Calculations on monoclinic Se6Br2 (C2) with r2SCAN+rVV10 yield a theoretical V(dE_g/dV) of 0.22 eV, a bandgap shift per unit pressure of -18.1 meV per GPa and a theoretical derivative of the smallest direct bandgap with respect to ln V of 1.36 eV.
Calculations on beta-dipotassium carbonate with HSE06, of the electrons alone, at long wavelengths yield a birefringence Δn of 0.117 and a refractive index (RI) of 1.482. In experiments on K2CO3 (monoclinic), the refractive index is 1.426 (at 589 nm, lower of two listed indices).
Calculations on NiAs-type PbPt with r2SCAN+rVV10, from the Fermi surface yield an average plasma frequency ωp of 6.95 eV.
Calculations on orthorhombic FeLi4Sb2 (Pma2) with DFT (r2SCAN) yield a me* of 2.15 mₑ.
Calculations on monoclinic SrAu2S4O16 (C2/c) with r2SCAN+rVV10 yield a crystallographic density Dx of 4.08 g/cc, a formation energy with respect to competing phases of 7 meV atom⁻¹ and a cohesive energy Ec of 4.32 eV/atom.
Calculations on MoPd3Cu2H (Pmm2) with DFT (r2SCAN) yield a total magnetic moment per atom of 0.0 μB/atom.
With HSE06+D3, we obtain for orthorhombic LuTeCl (Cmcm) a theoretical minimum direct band gap of 2.20 eV, a crystallographic density Dx of 6.47 g/cc and a formation energy with respect to competing phases of 36 meV atom⁻¹.
Calculations on monoclinic Mg7H12F2 (C2/m) with hybrid DFT (HSE06) yield an atomic volume of 10 Å^3/atom.
Calculations on BaBeCl4 (C2/m) with r2SCAN+rVV10 yield an E_f of -2.4 eV/atom.
With linear response in PBEsol, we obtain for cubic TlSc3B (Pm-3m) a dimensionless e-ph coupling constant of 0.73.
Calculations on orthorhombic NiWB2 (Pnma) (temperature: 300) with PET-OMAD, anharmonic (SCPH), on a structure that the potential relaxed and DFT didn't yield a lowest static mode wavenumber in the superlattice at 300 K from SCPH using a machine-learned force field of 58 cm-1, a SCPH static frequency of the lowest cell-doubling phonon at 300 K with an MLIP of 58 cm-1, an anharmonicity score σ^A with quantum zero-point fluctuations at 300 K from SCPH using an MLIP of 0.21, a vibrational free energy at 300 K from SCPH with a machine-learned potential of 47.3 meV atom⁻¹, a minimum T with no imaginary phonon modes (SCPH + MLIP) of 0.0 K and an anharmonicity measure σ^A at 300 K without zero-point motion (SCPH, machine-learned potential) of 0.20.
Calculations on hexagonal Ru2B3 (P6_3/mmc) with DFT (r2SCAN) yield a total magnetic moment per atom of 0.0 μB/atom.
With r2SCAN+rVV10, we obtain for monoclinic rubidium dititanate (Rb2Ti2O5) (C2/m) an atomic volume of 19 Å^3/atom.
With r2SCAN+U, we obtain for rhombohedral ScNiO3 (R3) an atomic volume of 10 Å^3/atom.
With hybrid DFT (HSE06), we obtain for monoclinic lutetium oxyiodide (LuOI) (C2/m) a theoretical band gap Eg of 4.2 eV.
With DFT (LDA), we obtain for orthorhombic Ru3WB8 (Pmm2) an absorption length at 30.4 nm (TDDFT) of 23.1 nm, an absorption length at 58.4 nm (TDDFT) of 5.8 nm, a TDDFT reflectance at 30.4 nm of 1.05 % and a TDDFT reflectance at 58.4 nm of 35.5 %.
Calculations on monoclinic SnGaIn3 (P2_1/m) with DFT (r2SCAN) yield a total magnetic moment per atom of 0.0 μB/atom.
With r2SCAN+rVV10, we obtain for EuSn2Cl6 (P-62m) (remark: the magnetic order is undecided) a largest site-resolved magnetic moment of 6.79 μ_B, a magnetization of 0.37 T, a magnitude of the spin polarisation P at the Fermi energy of 81 % and a FM stabilisation energy against the most favourable competing order of 0.0 meV per magnetic atom.
With DFT (r2SCAN), we obtain for tetragonal PdAgRb2Cl5 (P4/mmm) a total magnetic moment per atom of 0.0 μB/atom.
Calculations on orthorhombic Sn4NiSr (Cmcm) with DFT (r2SCAN) yield a current spin polarization (I_maj − I_min)/(I_maj + I_min) of 0.0 %, a minimum plasma frequency over all directions of 4.47 eV, a maximum plasma frequency over all directions of 4.88 eV, a product of bulk resistivity and electron mean free path of 15.4 10⁻¹⁶ Ω m², a best-axis resistivity scaling figure of merit ρ0 × λ of 14.3 10⁻¹⁶ Ω m² and a resistivity × electron MFP, worst axis of 16.3 10⁻¹⁶ Ω m².
With hybrid DFT (HSE06), we obtain for gallium(III) phosphide (GaP) an atomic volume of 20 Å^3/atom. As measured, it has a volume of 20.24 Å³/atom (diffraction).
With r2SCAN+rVV10 with independent particles and HSE06's gap, at 589 nm, we obtain for monoclinic W5Cu6S10Br6 (Cm) a birefringence at 589 nm (if below the direct band gap) of 0.503 and a refractive index n at 589 nm (below the direct band gap) of 2.92.
With DFT (r2SCAN), we obtain for Li3Ba4Ge3As2 (Pmm2) an E_f of -0.9 eV/atom.
Calculations on cubic NiBiTe (P2_13) with DFT (r2SCAN) yield an E_f of -0.1 eV/atom.